* KInS (potassium indium sulfide) (space group P2₁/m, #11), (001) biaxial strain, ε∥ = +3%, ε⊥ = 0: DFT-PBEsol computed smallest direct gap 1.182 eV
* Zn₆HfO₈ (zinc hafnium oxide) (space group Fm3̄m, #225): DFT-PBEsol elastic constant C44 70.47 GPa, Poisson's ratio (Hill average) 0.335, longitudinal speed of sound in a polycrystal 5.591 km/s, transverse speed of sound in a polycrystal 2.784 km/s, elastic Debye temperature 422.5 K
* Fe-Co-Al compound FeCo₂Al₄ (space group I4/mmm, #139): DFT-r2SCAN (remark: doubtful) transverse speed of sound in a polycrystal 4.474 km/s, elastic Debye temperature 624.0 K
* NaRhSe₂ (sodium rhodium selenide) (space group R3m, #160): DFT-HSE06 computed smallest direct gap 1.939 eV
* LaCuOTe (space group P4/nmm): DFT-HSE06 lattice constant a 4.175 Å, lattice constant c 9.433 Å, density 6.989 g/cm³, mean distance to the nearest neighbour 2.530 Å [measured: a = 4.178 Å (single crystal, 153 K, single-crystal X-ray diffraction)]
* Cu₂CdSnSSe₃ (space group Cm, #8), +3% [010] uniaxial strain, lateral dimensions fixed: DFT-HSE06 computed smallest direct gap 0.715 eV, energy relative to the unstrained cell 6.618 meV/atom, uniaxial stress, positive in tension 2.969 GPa
* Na₂TiF₆ (sodium titanium fluoride) (space group P3̄1m, #162): DFT-HSE06 computed smallest direct gap 7.176 eV
* Zr-Hf-Ga compound Zr₂HfGa₅ (space group I4mm, #107): PET-OMat-S (machine-learned potential) lowest optical phonon at the zone centre (negative if imaginary) 61.04 cm⁻¹
* Lu₄N₂S₂Se (space group C2/m, #12): optB88-vdW (remark: doubtful: it includes the strain energy of another functional's geometry) formation energy -2.04 eV per atom
* rhombohedral Ni₃C, +1% (101̄0) biaxial strain: PET-OMAD-S (machine-learned potential) volume 9.5 Å³ per atom
* rhombohedral perovskite LaGaO₃: vdW-DF3-opt2 computed band gap 3.48 eV [measured: LaGaO3 (Pnma): band gap = 4.4 eV]
* Ta₂Hf₂GeSi (space group P4mm, #99): DFT-r2SCAN volume 17.6 Å³ per atom
* ZnS (zinc sulfide) (space group P3m1, #156), -0.5% (101̄0) biaxial strain: v2-sregTM computed band gap 2.35 eV [measured: unstrained ZnS (phase not stated): band gap = 3.6 eV (bulk)]
* Pt-Ag-Zn compound PtAgZn₂ (space group Fm3̄m, #225): DFT-HSE06 density of states within about 0.2 eV of the Fermi level 0.255 states/eV per atom, mean Fermi velocity 13.22 10⁵ m/s, shear modulus (Hill average) 31.86 GPa, Young's modulus (Hill average) 88.64 GPa, elastic constant C11 145.7 GPa, elastic constant C12 131.0 GPa
* ZrMo5Ge2 (space group P-4m2): DFT-HSE06 computed band gap 0.00 eV
* Be₂F₃I (space group Cm, #8): r2SCAN+D3(BJ) formation energy -2.67 eV per atom
* Ti-Zn compound Ti₂Zn (space group P6̄2m, #189), constrained to the Ti₂Al lattice: DFT-r2SCAN mean distance to the nearest neighbour 2.766 Å, mean distance from the Zn site to its 12 nearest neighbours 2.836 Å
* Ti₂MoVN₄ (titanium molybdenum vanadium nitride) (space group P3m1, #156): PBEsol+SOC net magnetic moment 0.11 μB per atom
* Rb₂CdBr₄ (rubidium cadmium bromide) (space group I4/mmm, #139): DFT-r2SCAN density 3.870 g/cm³, mean distance to the nearest neighbour 2.938 Å, lattice constant a 5.518 Å, lattice constant c 17.00 Å, mean distance from the Cd site to its 6 nearest neighbours 2.753 Å
* TiV₂RuN₄ (titanium vanadium ruthenium nitride) (space group P3̄m1, #164): DFT-PBEsol lowest optical phonon at the zone centre (negative if imaginary) 112.4 cm⁻¹, resistivity from phonons at 300 K (in the basal plane) 24.18 μΩ cm, resistivity from phonons at 300 K (along c) 163.5 μΩ cm, electron-phonon coupling constant λ 0.579, electrons' mean free path at 300 K 3.465 nm
* CuInTeS (space group Cc, #9): DFT-HSE06 computed band gap 1.06 eV
* CdZn₇S₄Se₄ (space group P3m1, #156): PET-OMat-S (machine-learned potential) shear modulus (Hill average) 27.74 GPa, Young's modulus (Hill average) 71.99 GPa, elastic constant C11 96.87 GPa, elastic constant C12 43.12 GPa, elastic constant C13 34.42 GPa, elastic constant C33 116.2 GPa
* Ti4IrZn (space group P4/mmm): DFT-PBEsol bulk modulus 152 GPa
* Be2Si2N3Sb (space group C2): PET-OMAD-S (machine-learned potential) volume 13.6 Å³ per atom
* Ba2LaTaO6 (space group C2/m), -3% biaxial strain in the (001) plane: vdW-DF2 volume 16.8 Å³ per atom
* SrInGe (strontium indium germanide) (space group C2/m, #12): DFT-r2SCAN formation energy -0.57 eV per atom
* Nb2RuNi (space group P4/mmm): DFT-r2SCAN (remark: without LO-TO splitting) highest zone-center phonon frequency 256 cm⁻¹
* CdHgS2 (space group C2), -1.2% biaxial strain in the (010) plane: DFT-r2SCAN energy relative to the unstrained cell 1.633 meV/atom, mean in-plane stress, positive in tension -0.949 GPa
* CdPbTe₂ (cadmium lead telluride) (space group R3̄m, #166): DFT (LDA) volume 28.9 Å³ per atom
* Ag₃PS₄ (space group Pmn2₁, #31), +1.5% (001) biaxial strain: CHGNet 0.3.0 (machine-learned potential) volume 22.4 Å³ per atom [measured: unstrained Ag3PS4 (Pmn21): volume = 21.32 Å³/atom (diffraction)]
* In2S2Te (space group Cc): PET-OMat-S (machine-learned potential) volume 32.4 Å³ per atom
* Sr-Zn-Cd-Bi compound Sr₄ZnCdBi₄ (space group Cm, #8), +3.6% (001) biaxial strain: DFT-r2SCAN lowest optical phonon at the zone centre (negative if imaginary) 41.12 cm⁻¹